GGA-PBEsol predicts that orthorhombic hafnium titanium tungsten oxide (Hf2TiWO8) (Pmmm) (+1.6% uniaxial strain along [100]) has a total magnetic moment per atom of 0.08 μB/atom.
LDA gives tetragonal lead iron niobium oxide (Pb2FeNbO6) (P4/mmm) (on the lattice of Ba2FeNbO6) a total magnetic moment per atom of 0.36 μB/atom.
GGA-PBE gives a sheet of VSe2 (+0.8% biaxial strain in its plane) (remark: not the ground state; doubtful) a total magnetic moment per atom of 0.22 μB/atom.
Experimentally, Gd2Mo2O7 (Fd-3m) has a saturation moment per atom of 1.436 μB (cubic pyrochlore, powder, 2.5 K, magnetisation). GGA-PBEsol predicts that cubic gadolinium molybdenum oxide (Gd2Mo2O7) (Fd-3m) has a total magnetic moment per atom of 1.64 μB/atom.
PBE+U gives monoclinic strontium lanthanum manganese oxide (Sr4LaMn5O13) (Pm) a total magnetic moment per atom of 0.87 μB/atom.
PBEsol+U predicts that tetragonal copper gallium titanium oxide (CuGaTi2O6) (P4/mmm) has a total magnetic moment per atom of 0.02 μB/atom.
vdW-DF2 predicts that cubic lanthanum iron aluminum oxide (La2FeAlO6) (Fm-3m) has a total magnetic moment per atom of 0.50 μB/atom.
GGA-PBEsol gives orthorhombic manganese zinc sulfide (Mn2ZnS3) (Immm) (remark: not the ground state) a total magnetic moment per atom of 1.42 μB/atom.
GGA-PBEsol gives cubic niobium iron cobalt silicide (NbFeCoSi) (F-43m) (-1.5% uniaxial strain along [110]) a total magnetic moment per atom of 0.49 μB/atom.
r²SCAN predicts that Cs3MnF7 (P4/mbm) has a total magnetic moment per atom of 0.27 μB/atom.
PBE+U predicts that monoclinic rubidium vanadium chromium fluoride (Rb2VCrF8) (P2/c) has a total magnetic moment per atom of 0.42 μB/atom.
GGA-PBEsol predicts that yavapaiite-type MoBaP2O8 (+2% uniaxial strain along [001]) has a total magnetic moment per atom of 0.17 μB/atom.